Computed values

the gold indium chromium selenide AuInCr4Se8 [F-43m, No. 216] was studied in revPBE, where its largest spin moment on one atom equals 2.777 μB. the calcium iron niobium oxide Ca2FeNbO6 [P4/mmm, No. 123] was studied in PBEsol, where its net moment equals 0.3 μB/atom. Within MACE-MPA-0 (machine-learned potential), TlIn3SbBi3 [Amm2, No. 38] ((001)-plane biaxial strain: -1.5%) is found to have a volume of 31 Å³/atom. Cd7S5Se2 [R3m, No. 160] (uniaxially strained by +1% along [1-100]) was studied in PBEsol, where its lattice constant a equals 4.200 Å, its lattice constant c equals 71.50 Å, its density equals 5.078 g/cm³, its mean distance to the nearest neighbour equals 2.546 Å, its shortest distance from S to its first shell of neighbours equals 2.522 Å and its longest distance from S to its first shell of neighbours equals 2.546 Å. Within r2SCAN, Sr3ZrHfTiO9 [Amm2] (-0.75% biaxial strain in the (100) plane) is found to have a lattice constant a of 4.082 Å, a lattice constant b of 5.690 Å, a lattice constant c of 17.12 Å, a density of 6.051 g/cm³, a mean distance to the nearest neighbour of 2.129 Å and a shortest distance from Ti to its first shell of neighbours of 1.926 Å. the sodium tin lead iodide Na2SnPbI6 [P4/m, No. 83] was studied in PBE, where its volume equals 46 Å³/atom. Within AM05, Mn4Ni3Pd [Im-3m] (+3% biaxial strain in the (111) plane) is found to have a net moment of 0.0 μB/atom. Within PBEsol, Au4PbSiP2Bi2 [Amm2, No. 38] (cell parameters taken from Au4PbSiP2Sb2) is found to have a mean distance to the nearest neighbour of 2.392 Å and a mean distance from the Bi site to its 6 nearest neighbours of 2.751 Å. ordered Ta0.5Nb0.5P [Cm, No. 8] was studied in MACE-MPA-0 (machine-learned potential) (remark: without LO-TO splitting), where its top optical phonon equals 254 cm-1. Within PBE, Pt3PdGeSi3 [Pm, No. 6] (uniaxially strained by -1% along [010]) is found to have a density of states within about 0.2 eV of the Fermi level of 0.254 states/eV per atom. rhenium(VI) chloride (ReCl6) [R-3, No. 148] (P = 2 GPa) was studied in r2SCAN, where its density of states within about 0.2 eV of the Fermi level equals 0.449 states/eV per atom, its spin polarisation near the Fermi level equals 99.71 % and its largest spin moment on one atom equals 0.937 μB. Within PBE0@PBE, SnSi5C6 [Pm, No. 6] ((001)-plane biaxial strain: +0.75%) is found to have a theoretical band gap of 2.5 eV. Within PBEsol, the titanium tin selenide TiSnSe4 [Imma, No. 74] ((001)-plane biaxial strain: -1.5%) is found to have a density of states within about 0.4 eV of the Fermi level of 0.359 states/eV per atom, an energy relative to the unstrained cell of 2.932 meV/atom and a mean in-plane stress, positive in tension of -1.210 GPa. Within PBEsol, HfWCN [P3m1, No. 156] is found to have a lattice constant a of 2.971 Å, a lattice constant c of 5.762 Å, a density of 14.64 g/cm³ and a mean distance to the nearest neighbour of 2.203 Å. Within PBE, the yttrium scandium indium nitride YScInN3 [P-3m1, No. 164] ((0001)-plane biaxial strain: +3%) is found to have a strain normal to the (0001) plane of -1.475 %. rhombohedral nickel subsulphide was studied in rev-vdW-DF2, where its density of states within about 0.2 eV of the Fermi level equals 0.411 states/eV per atom. the neodymium rhodium carbide NdRh3C [Pm-3m, No. 221] ((001)-plane biaxial strain: -0.75%) was studied in r2SCAN, where its volume equals 15 Å³/atom. lutetium sesquisulfide (Lu2S3) [R-3c, No. 167] (uniaxially strained by -2% along [11-20]) was studied in PBEsol (remark: doubtful), where its mean electron mass equals 0.84 m_e. ordered Ge0.25Sn0.75O2 [P3, No. 143] was studied in MACE-MPA-0 (machine-learned potential), where its energy of formation equals -1.5 eV/atom. Within rigid-ion Morse (force field), the magnesium zinc oxide Mg5Zn2O7 [R-3m, No. 166] is found to have a bulk modulus of 174 GPa. BaSi6N8 [Imm2, No. 44] ((100)-plane biaxial strain: +0.5%) was studied in HSE06@PBE, where its theoretical smallest direct gap equals 4.975 eV. Mo2Cu intermetallic [P-3m1, No. 164] was studied in LDA (remark: doubtful: it includes the strain energy of another functional's geometry), where its energy of formation equals 0.4 eV/atom. Within GFN1-xTB (tight binding), ordered Hf0.25Ti0.75O2 [Cm, No. 8] ((100)-plane biaxial strain: -0.5%) is found to have a theoretical smallest direct gap of 2.021 eV. wurtzite zinc monoxide [P63mc, No. 186] (uniaxially strained by -1.2% along [0001]) was studied in PBE, where its volume equals 12 Å³/atom. When unstrained ZnO (P63mc) is measured, the volume is 11.90 Å³/atom (298 K, diffraction). GeBi3SbSe7 [P3m1] was studied in LDA (remark: doubtful: the gap is so narrow that the bands may be crossed or inverted), where its theoretical band gap equals 0.1 eV. MgIn3 intermetallic [Pm-3m, No. 221] was studied in PBEsol, where its bulk modulus equals 46 GPa. BePbSSe [R3m, No. 160] was studied in AM05 (remark: doubtful: it relaxed to a cell whose proportions differ from the given one's by over 8%), where its hole mass (harmonic mean over directions) equals 0.512 m_e. the tantalum niobium oxide TaNbO5 [Pm, No. 6] was studied in vdW-DF-cx, where its theoretical band gap equals 1.6 eV. Within vdW-DF2, WMo3Se7Te [P3m1] (remark: doubtful: it includes the strain energy of another functional's geometry) is found to have an energy of formation of -0.3 eV/atom. Within r2SCAN, β′-AgZn [Pm-3m, No. 221] is found to have a lattice constant a of 3.142 Å, a density of 9.274 g/cm³, a mean distance to the nearest neighbour of 2.721 Å, a shortest distance from Zn to its first shell of neighbours of 2.721 Å and a longest distance from Zn to its first shell of neighbours of 2.721 Å. Measurements on it find a = 3.15 Å (β, CsCl type). Within PBE+U, silver pyrovanadate (Ag4V2O7) [P-3m1, No. 164] is found to have a theoretical gap between filled and empty bands at the mesh's k-points, which can be wider than the band gap (0 if under 0.1 eV) of 0.60 eV. Within PBEsol, nickel monoboride (NiB) [Cmcm, No. 63] is found to have a lattice constant a of 2.891 Å, a lattice constant b of 7.305 Å, a lattice constant c of 2.970 Å, a density of 7.361 g/cm³, a mean distance to the nearest neighbour of 1.935 Å and a shortest distance from B to its first shell of neighbours of 1.788 Å. In the lab, it shows a = 2.93 Å (oC8, on the paper's own axes) and a density of 7.13 g/cm³ (CrB type).